Calculated properties

crystal	space group	case	method	result	lab value
TaFeGe	Ima2	no spin	r2SCAN meta-GGA	bulk elastic modulus 231 GPa	-
Cu1 P1 S4 Tl2	C2	-	HSE06 hybrid DFT	calculated smallest direct gap 2.41 eV	-
CuCrO(AsO4)	C2/c	-	r2SCAN+rVV10	atomic volume 11 Å3/atom	-
Fe1 O2 Ta3	Cmcm	spin-paired calculation	DFT (PBE)	ΔHf -0.9 eV/atom	-
defect stannite ZnIn₂Se₄	-	-	r2SCAN+rVV10	calculated smallest direct gap 1.34 eV	ZnIn2Se4 (I-42m): band gap = 1.82 eV (film, 293 K, optical absorption)
beta-SnTe	-	-	HSEsol	atomic volume 31 Å3/atom	volume = 31.55 Å³/atom (diffraction)
Ba1 K1 O4 Ru1	Cmcm	-	r2SCAN meta-GGA	highest magnetic moment on any atom 1.34 μB; saturation magnetization 0.00 T; FM stabilisation energy against the most favourable competing order -100 meV per magnetic atom	-
Ir1 Sb1 Ta1	F4̄3m	-	DFT (PBE)	magnetization M 0.0 μB per atom	-
Cr1 Cs2 F4	P4/mmm	-	r2SCAN+U	atomic volume 25 Å3/atom	-
CsSrVO4	P3	-	DFT (PBE)	calculated smallest direct gap 3.61 eV	-
SmAlO3	Pnma	-	DFT (PBE)	ΔHf -3.2 eV/atom	formation enthalpy = -1790 kJ/mol, or -3.7104 eV/atom (perovskite, 298 K)
norsethite BaMg(CO₃)₂	R3̄c	-	r2SCAN meta-GGA	atomic volume 12 Å3/atom	BaMg(CO3)2 (R32): volume = 12.19 Å³/atom (diffraction)